| Crystal | Symmetry | System | Functional | Remark | Result | measured |
|---|---|---|---|---|---|---|
| SrZrO3 | Pnma | +1.5% uniaxial strain along [010] | PET-OMat-S+D3(BJ) (machine-learned potential) | - | energy relative to the unstrained cell 2.191 meV/atom; uniaxial stress, positive in tension 3.314 GPa | - |
| CsLi3S2 | P-3m1 | - | HSE06@PBE | - | computed band gap 3.58 eV | - |
| TaWS₄ | P6̄m2 | - | SCAN | - | density of states within about 0.2 eV of the Fermi level 0.374 states/eV per atom | - |
| ordered Ga₀.₈₇₅Al₀.₁₂₅N | Cm | -1% [010] uniaxial strain | MACE-MPA-0+D3(BJ) (machine-learned potential) | - | volume 11.2 Å³/atom | - |
| RuRhAl₂ | P4/mmm | - | DFT-PBEsol | - | volume 13.1 Å³/atom | - |
| BaMnSb₂ | I4̄m2 | at 8 GPa | DFT-r2SCAN | - | largest spin moment on one atom 3.995 μB | BaMnSb2 (I4/mmm): ordered moment = 3.95 μB (for Mn, at 4 K, by neutron diffraction, on a single crystal) |
| InSb (indium antimonide) | - | - | mBJ | doubtful: the gap is so narrow that the bands may be crossed or inverted | computed smallest direct gap 0.087 eV | band gap = 0.17 eV (sphalerite, 300 K, direct) |
| Sc₂InN₃ | P3̄m1 | +2% isotropic strain within the (101̄0) plane | DFT (LDA) | doubtful | mean electron effective mass 0.50 m_e | - |
| MgZnSSe | P3m1 | +3% isotropic strain within the (0001) plane | DFT-PBE | - | hole mass (harmonic mean over directions) 0.426 m_e; energy relative to the unstrained cell 11.90 meV/atom; mean in-plane stress, positive in tension 2.678 GPa | - |
| TaWSSe₃ | P3m1 | +1.5% isotropic strain within the (0001) plane | r2SCAN+rVV10 | - | volume 21.3 Å³/atom | - |
| AuAl2 | Fm-3m | on the lattice of AuIn2 | PET-OMat-S (machine-learned potential) | - | elastic constant C11 -2.53 GPa; elastic constant C12 -10.75 GPa; elastic constant C44 13.68 GPa | - |
| Ti₃Mn₃Sn₂ | P6̄m2 | +0.5% [0001] uniaxial strain | DFT-PBE | doubtful | computed band gap 0.00 eV | - |